Simulation summary

According to HISS, the (110) surface of TiNb2Mo in Fm-3m (11.3 Å film) has an electron work function of 4.58 eV. According to LDA, rhombohedral FeLa2NaO6 in R-3 has a maximum spin magnetic moment on a single atom of 2.467 μ_B. At the GGA-PBEsol level, rhombohedral FeCuSb in R3m shows a C13 of 68.14 GPa, a C33 of 178.3 GPa, a C44 of 42.13 GPa, a maximum spin magnetic moment on a single atom of 2.582 μ_B, a Voigt-Reuss-Hill Poisson ratio ν_VRH of 0.332 and a v_L (polycrystal) of 4.414 km/s. Measurements on FeCuSb (P4/nmm) find an ordered moment of 1.5 μB (for Fe, neutron powder diffraction). According to GGA-PBEsol, a neutral S-site vacancy (3-fold site) in orthorhombic AuScBaS3 in Cmcm (simulation box of 36 atoms) has an average outward movement of the atoms coordinating the defect site of -0.666 Å and a largest displacement of a host atom of 2.423 Å. At the r²SCAN level, monoclinic Ta2AlLaO8 in Cm shows a formation energy per atom of -3.26 eV/atom. At the HSE level, a neutral Si-on-Rh antisite in TiRh2Si in I4/mmm (32-atom cell, from the pure elements) (remark: doubtful: it includes the strain energy of another functional's geometry) shows a formation enthalpy of 3.51 eV. According to HSE, the orthorhombic VZnO3 (010) surface in Cmcm (10.2 Å thick layer) has a net magnetization of 0.20 μB/atom. At the HSE level, the rhombohedral BiLi2RbCl6 (11-20) surface in R-3 (9.9 Å thick layer) (remark: doubtful: the cell's symmetry or starting geometry may have kept it from a lower structure) shows a computed min. direct gap of 4.401 eV. According to LDA, the orthorhombic Ba2SeTe (010) surface in Pmmn (13.5 Å thick layer) has an electron affinity (EA) of 2.17 eV. According to r2SCAN+D3(BJ)-ATM, a freestanding sheet of monoclinic Ga5InSe5S in Cm (2L) has a harmonic average of the effective mass of holes over crystal directions of 3.731 m_e. According to HSE, the tetragonal Al5Ni3PtRu (110) surface in P4mm (6.3 Å thick layer) has a computed band gap of 0.00 eV. According to GGA-PBEsol, V substituting for Ge in GeSi2O6 in C2/c (1 in 4) has a total spin magnetic moment of the cell of 1 μ_B and a maximum spin magnetic moment on a single atom of 0.762 μ_B. According to HSE, AlGaNb2O8 in Cm has a formation energy per atom of -2.75 eV/atom. According to HSE, a neutral Mo-on-Zr antisite (3-fold site) in ZrMoCN in P3 (36-atom cell, from the pure elements) (remark: doubtful: it includes the strain energy of another functional's geometry) has a formation enthalpy of 0.95 eV. At the BEEF-vdW level, a Zn substitutional on Sb in a sheet of SbBO3 (site fraction 1/6) (remark: doubtful) shows a total spin magnetic moment of the cell of 0.167 μ_B and a maximum spin magnetic moment on a single atom of 0.034 μ_B. At the HSE level, Cs2Na2LiBr5 in C2/m shows a computed band gap of 5.13 eV. According to GGA-PBEsol, tetragonal Pr2CuO4 (praseodymium cuprate) in I4/mmm has an average volume per atom of 12.8 Å3/atom. Measurements on it find a volume of 13.69 Å³/atom (diffraction). At the HSE level, the monoclinic Pb5S2SeTe2 (010) surface in C2/m (6.5 Å thick layer) shows a computed band gap of 0.57 eV. According to HSE, the tetragonal CsO4Br (001) surface in I41/amd (7.4 Å thick layer) has an electron affinity (EA) of 2.48 eV. According to GGA-PBEsol, an Al substitutional on Pt in A15 PtMo3 (site fraction 1/8) has a substitution energy E_sub of -0.44 eV. At the HSE level, orthorhombic Al5Ni3Ru2 in Cmmm shows a formation energy per atom of -0.81 eV/atom. At the HSEsol+SOC level, AuInSn in F-43m shows a computed band gap of 0.00 eV. According to r²SCAN, the monoclinic Bi2Sr2O2Se3 (010) surface in C2/m (6.1 Å thick layer) has an electron work function of 3.68 eV. According to r²SCAN, a Co substitutional on Cu in monoclinic Al2Cu2S3Se in C2 (site fraction 1/8) has a substitution energy E_sub of 0.61 eV. At the GGA-PBEsol level, monoclinic Cu2MgSrSi2 in C2/m shows an average volume per atom of 17.8 Å3/atom. At the HSE level, the tetragonal Zr5Te4 (001) surface in I4/m (5.7 Å thick layer) shows an electronic density of states near the Fermi level (within about 0.2 eV) of 0.669 states/eV per atom. According to HSE, SrZnGe in P-6m2 has an electronic density of states near the Fermi level (within about 0.4 eV) of 0.244 states/eV per atom. At the MACE-MPA-0 (machine-learned potential) level, a Br substitutional on Te in chalcopyrite silver indium ditelluride (site fraction 1/16) shows a substitution energy E_sub of -0.19 eV. At the HSE level, monoclinic Zr3HfSb2P2 in Cm shows an electronic density of states near the Fermi level (within about 0.4 eV) of 0.240 states/eV per atom. At the PET-OMat-S (machine-learned potential) level, the (10-10) surface of Pd2Au3CuSn6 in P-3m1 (7.2 Å film) shows a surface energy per unit area of 0.58 J m⁻². According to GGA-PBEsol, the orthorhombic CaLiSb (001) surface in Pnma (8.2 Å thick layer) has an electron affinity (EA) of 1.99 eV. According to rMS-RPBEl, a Hf substitutional on W in rhombohedral MoWTaP3 in R3 (site fraction 1/4) (remark: doubtful: it includes the strain energy of another functional's geometry) has a substitution energy E_sub of -1.62 eV.